Calculated properties

We ran PBEsol on the (010) surface of Ga3Sb2P (Imm2) (6.2 Å film) (remark: doubtful) and found that its WF is 4.83 eV.

We ran MACE-MPA-0 (machine-learned potential) on Al3CoTi2 (P4mm, tetragonal) and found that its elastic stiffness c44 is 93.20 GPa, its Poisson's ratio (Voigt–Reuss–Hill average) is 0.323, its isotropic aggregate VP is 6.807 km/s, its shear sound speed (polycrystalline) is 3.481 km/s and its Debye temperature from elastic constants is 472.8 K.

We ran PBEsol on InAl2N2P (P3m1) and found that its density of states within about 0.2 eV of the Fermi energy is 0.083 states/eV per atom, its GH is 50.03 GPa, its Young's modulus E in the Hill approximation is 132.2 GPa, its elastic stiffness c11 is 189.0 GPa, its elastic stiffness c12 is 86.15 GPa and its elastic stiffness c13 is 78.00 GPa.

We ran PBEsol on AlScO3 perovskite and found that its V/N is 9.3 Å^3/atom. As measured, AlScO3 (Pnma) has a volume of 9.30 Å³/atom (293 K, diffraction).

When the (11-20) surface of CdZnTe2 (P3m1) (6.6 Å film) is calculated with PBE0@PBE, the E_vac − E_CBM is 2.95 eV.

When the point defect Te_Bi⁰ in a sheet of BiSbTe3 (20-atom cell) is calculated with PBE+D3(BJ) (remark: doubtful), the cell spin magnetic moment is 0.023 μB and the highest spin moment of any atom is 0.008 μB.

We ran PBE on the (11-20) surface of LuRuS2 (R-3m) (3.9 Å film) and found that its computed electronic band gap is 0.00 eV.

When Al2AsP (P-4m2) is calculated with PBE, the length of lattice vector a is 3.975 Å and the length of lattice vector c is 5.623 Å.

When VWN2 (P-6m2) is calculated with MACE-MPA-0 (machine-learned potential), the compression modulus is 357 GPa.

When the point defect H_i⁰ in AlGa4As4Sb (P1, triclinic) (30-atom cell) is calculated with PBEsol, the largest host-atom relaxation distance is 0.494 Å.

When the point defect Va_Ag⁰ in AuAgTi6 (Fm-3m, cubic) (32-atom cell) is calculated with PBE, the average nearest-neighbor outward relaxation at the defect site is -0.045 Å and the largest host-atom relaxation distance is 0.045 Å.

We ran r²SCAN+D3(BJ) on WMoS2Se2 (Cm) and found that its computed smallest valence-to-conduction band gap at the same k-point is 1.623 eV. Experimentally, WMoS2Se2 (alloy, P63/mmc) has an optical gap of 1.74 eV (nanostructure, UV-Vis absorbance).

When a (10-10)-oriented surface of Pt2Si (P-62m, hexagonal) (11.2 Å film) is calculated with r2SCAN, the average nearest-neighbour interatomic distance is 2.402 Å, the vertical distance between the film's topmost and bottommost nuclei is 9.553 Å and the smallest interatomic separation is 2.301 Å.

When a (110)-oriented surface of V4Ta (C2/m, monoclinic) (12.2 Å film) is calculated with PBEsol (remark: doubtful: it includes the strain energy of another functional's geometry), the specific surface energy is 2.67 J/m2.

When the point defect Sn_Si (site 5 of 7) in Ni3CoMoSi7 (R3m, rhombohedral) (1 in 21) is calculated with PBEsol (remark: doubtful: it relaxed to a cell whose proportions differ from the given one's by over 8%), the density of states within about 0.4 eV of the Fermi energy is 0.436 states/eV per atom.

When SnMg2SiN4 (P2_1, monoclinic) is calculated with MACE-MPA-0 (machine-learned potential), the compression modulus is 137 GPa.

When Sc2AgNaTe3Se (P4/mmm, tetragonal) is calculated with PBEsol, the V/N is 24.3 Å^3/atom.

We ran PBEsol on the (10-10) surface of wurtzite InN (P63mc) (6.1 Å film) and found that its E_vac − E_VBM is 5.21 eV.

We ran PBEsol on CrMgO4 (I4_1/amd, tetragonal) and found that its computed electronic band gap is 1.97 eV.

We ran r2SCAN on a (010)-oriented surface of InSc3YN5 (Imm2, orthorhombic) (9.2 Å film) and found that its E_vac − E_CBM is 2.68 eV.

We ran r2SCAN on a (110)-oriented surface of zinc-blende AlP (7.7 Å film) and found that its E_vac − E_VBM is 6.06 eV.

We ran PET-MAD-S 1.6 (machine-learned potential) on GeBiTe2 (P2/m, monoclinic) and found that its compression modulus is 49 GPa.

When a (110)-oriented surface of NbNO (I4_1md, tetragonal) (5.6 Å film) is calculated with PBE, the E_vac − E_CBM is 4.49 eV.

We ran r²SCAN+D3(BJ) on a sheet of PtTe (R-3m) (3 layers) and found that its cleavage energy Ecl is 0.76 J/m2.

We ran PBE on PtRbCsCl6 (F-43m, cubic) and found that its length of lattice vector a is 10.40 Å, its D_calc is 3.694 g/cm3, its average nearest-neighbour interatomic distance is 2.646 Å and its smallest interatomic separation is 2.349 Å.

We ran PW91 on a (11-20)-oriented surface of ordered Mg0.5Zn0.5O (R-3m, rhombohedral) (6.0 Å film) and found that its specific surface energy is 1.93 J/m2.

When a (010)-oriented surface of ordered NiGe0.5Si0.5 (P2_1/m, monoclinic) (3.4 Å film) is calculated with PBE, the WF is 4.53 eV.

When a film with its surfaces parallel to the (11-20) planes of BiCsF6 (about 8 Å thick, with H for the outermost F) is calculated with WC, the E_vac − E_CBM is 4.78 eV.

When HgZn3S2Te2 (Cm) is calculated with PBEsol, the length of lattice vector a is 13.80 Å, the lattice parameter b is 4.107 Å, the length of lattice vector c is 7.151 Å and the β (conventional cell) is 99.78 degrees.

We ran CHGNet 0.3.0 (machine-learned potential) on a (11-20)-oriented surface of Ge6SiC (P3m1, trigonal) (5.8 Å film) and found that its specific surface energy is 0.29 J/m2.

When SnZnMgGeO6 (R3, rhombohedral) is calculated with PBEsol (remark: doubtful), the hole conductivity effective mass (directional harmonic mean) is 2.390 m0.

When the (11-20) surface of In2CO (R3m) (9.2 Å film) is calculated with r2SCAN, the E_vac − E_CBM is 4.73 eV.